{"formula": "spinel cobalt rhodite", "case": "+2% biaxial strain in the (001) plane", "xc": "mBJ", "calculated band gap [eV]": 2.34}
{"formula": "δ-niobium nitride", "xc": "PBE", "Poisson's ratio (Voigt–Reuss–Hill average)": 0.310, "longitudinal sound speed in the polycrystalline material [km s⁻¹]": 7.706, "transverse acoustic velocity v_T in polycrystalline form [km s⁻¹]": 4.046, "Debye temperature Θ_D from the average sound velocity [K]": 609.4, "measured": "Poisson's ratio = 0.26 (sound velocity), Debye temperature = 363 K (calorimetric, heat capacity); NbN (hexagonal epsilon-NbN, P63/mmc): longitudinal speed of sound = 8.77 km/s (ceramic, 300 K, ultrasonic interferometry), transverse speed of sound = 4.91 km/s (ceramic, 300 K, ultrasonic interferometry)"}
{"formula": "W₂Mo₂Se₃Te₅", "sg": "Pm, No. 6", "case": "+1.5% biaxial strain in the (001) plane, other dimensions held", "xc": "optB88-vdW", "density of states N(E) averaged over approximately E_F ± 0.4 eV [states/eV per atom]": 0.320}
{"formula": "MgZn3S4", "sg": "Cm", "xc": "SevenNet-l3i5+D3(BJ) (machine-learned potential)", "E_form [eV per atom]": -1.02}
{"formula": "Zn₅S₃Te₂", "sg": "R3m, No. 160", "xc": "PBEsol", "a [angstrom]": 3.991, "lattice parameter c [angstrom]": 48.95, "density [g cm⁻³]": 5.004, "average distance from each atom to its closest neighbor [angstrom]": 2.393, "smallest first-neighbour distance of zinc [angstrom]": 2.300, "first-shell Zn bond distance (max.) [angstrom]": 2.623}
{"formula": "Ge2Y2Te5", "sg": "P-3m1", "xc": "LDA", "calculated band gap [eV]": 0.85}
{"formula": "luzonite-type In3GaAs4", "sg": "P-43m", "xc": "PET-OMat-S (machine-learned potential)", "E_form [eV per atom]": -0.25}
{"formula": "mercuric chloride", "sg": "P4₂/nmc, No. 137", "xc": "rev-vdW-DF2", "density [g cm⁻³]": 5.367, "average distance from each atom to its closest neighbor [angstrom]": 2.540, "a [angstrom]": 4.220, "lattice parameter c [angstrom]": 9.432, "mean Cl-site bond distance (CN = 2) [angstrom]": 2.540, "measured": "HgCl2 (orthorhombic, Pnma): density = 5.6 g/cm³ (298 K)"}
{"formula": "BiSbSe3", "case": "sheet", "xc": "PBEsol", "calculated direct gap E_g,dir [eV]": 1.069}
{"formula": "Al₅B₂P₇", "sg": "Imm2, No. 44", "case": "+1.5% biaxial strain in the (001) plane", "xc": "PBE", "average electron effective mass [mₑ]": 0.36}
{"formula": "PbSnSSe", "sg": "P4/mmm", "case": "-1% uniaxial strain along [110]", "xc": "PET-OMat-S (machine-learned potential)", "energy relative to the unstrained structure [meV/atom]": 1.077, "uniaxial tensile stress (negative in compression) [GPa]": -1.256}
{"formula": "SrTiO3", "sg": "R3m", "case": "on the lattice of BaTiO3", "xc": "PBE", "remark": "without LO-TO splitting", "maximum zone-center phonon frequency (no LO-TO splitting) [cm^-1]": 561, "measured": "unstrained SrTiO3 (cubic perovskite, Pm-3m): highest zone-centre phonon = 546 cm⁻¹ (earlier experimental reports)"}
{"formula": "titanium dioxide", "sg": "P4₂/mnm, No. 136", "case": "on the lattice of GeO2", "xc": "PBE0", "calculated direct gap E_g,dir [eV]": 4.232, "measured": "unstrained TiO2 (rutile, P42/mnm): smallest direct gap = 3.2 eV"}
{"formula": "In₂GaAl₃Sb₆", "sg": "Cm, No. 8", "xc": "HSE06@PBE", "calculated band gap [eV]": 0.77}
{"formula": "MnFeNiO₄", "sg": "Imma, No. 74", "case": "+1.6% uniaxial strain along [100]", "xc": "PBEsol", "magnetic moment [μ_B/atom]": 0.14}
{"formula": "barium disulfide", "sg": "I4/mmm, No. 139", "xc": "PBEsol", "remark": "without LO-TO splitting", "maximum zone-center phonon frequency (no LO-TO splitting) [cm^-1]": 501, "measured": "BaS2 (C2/c): highest zone-centre phonon = 474 cm⁻¹ (nanostructure, Raman)"}
{"formula": "Mo₄S₅SeTe₂", "sg": "P3m1, No. 156", "case": "at 1 GPa", "xc": "LDA", "remark": "doubtful", "density of states N(E) averaged over approximately E_F ± 0.4 eV [states/eV per atom]": 0.101}
{"formula": "Sr₂GaPN₄", "sg": "P4mm, No. 99", "xc": "PET-OMat-S (machine-learned potential)", "minimum optical phonon frequency ω_min at the Γ point (imaginary modes negative) [cm^-1]": -339.6}
{"formula": "LiBiPb2O6", "sg": "R3", "case": "-1.5% biaxial strain in the (0001) plane, other dimensions held", "xc": "vdW-DF-C09", "energy relative to the unstrained structure [meV/atom]": 4.646, "mean biaxial stress (tension positive) [GPa]": -3.621}
{"formula": "CoIr₂", "sg": "P3̄m1, No. 164", "case": "+3% biaxial strain in the (0001) plane", "xc": "PBEsol", "ε_zz (z normal to the (0001) plane) [%]": -1.487}
{"formula": "Re₄S₃Se₃Te₂", "sg": "P3m1, No. 156", "case": "on the lattice of W4S3Se3Te2", "xc": "rev-vdW-DF2", "average distance from each atom to its closest neighbor [angstrom]": 2.510, "mean Re-site bond distance (CN = 6) [angstrom]": 2.540}
{"formula": "M'-yttrium tantalate", "sg": "P2/c, No. 13", "case": "at 5 GPa", "xc": "MS2", "reciprocal of the direction-averaged inverse hole effective mass [mₑ]": 1.888}
{"formula": "Pb2HfTiO6", "sg": "P4/mmm", "xc": "PBE", "E_form [eV per atom]": -2.43}
{"formula": "LaYTi₂O₆", "sg": "P4/mmm, No. 123", "case": "at 9 GPa", "xc": "MACE-MPA-0 (machine-learned potential)", "V/N [Å^3/atom]": 11.7}
{"formula": "NbMoSSe3", "sg": "P3m1", "xc": "r2SCAN", "density of states N(E) averaged over approximately E_F ± 0.2 eV [states/eV per atom]": 0.457}
{"formula": "IrPtCu", "sg": "P3m1, No. 156", "xc": "PBEsol", "density of states N(E) averaged over approximately E_F ± 0.2 eV [states/eV per atom]": 1.293, "⟨v_F⟩ [10⁵ m/s]": 3.377}
{"formula": "Mg2Cd3Zn3O8", "sg": "P3m1", "case": "+1.2% biaxial strain in the (11-20) plane", "xc": "SevenNet-0 (machine-learned potential)", "energy relative to the unstrained structure [meV/atom]": 1.862, "mean biaxial stress (tension positive) [GPa]": 1.802}
{"formula": "NbWS₄", "case": "isolated sheet, on the lattice of NbWSe4", "xc": "PBEsol", "work function φ [eV]": 6.04}
{"formula": "HfTaC₂", "sg": "P2/m, No. 10", "xc": "PBE+rVV10L", "density of states N(E) averaged over approximately E_F ± 0.4 eV [states/eV per atom]": 0.258}
{"formula": "tetragonal hafnium oxide", "xc": "PBE", "calculated band gap [eV]": 4.68, "measured": "HfO2 (phase not stated): band gap = 5.68 eV (approximate value)"}
{"formula": "HfZr₅O₆", "sg": "P6̄, No. 174", "xc": "PBE", "density of states N(E) averaged over approximately E_F ± 0.4 eV [states/eV per atom]": 0.082}
{"formula": "ilmenite-type magnesium metagermanate", "xc": "r2SCAN", "V/N [Å^3/atom]": 9.7, "measured": "volume = 9.67 Å³/atom (diffraction)"}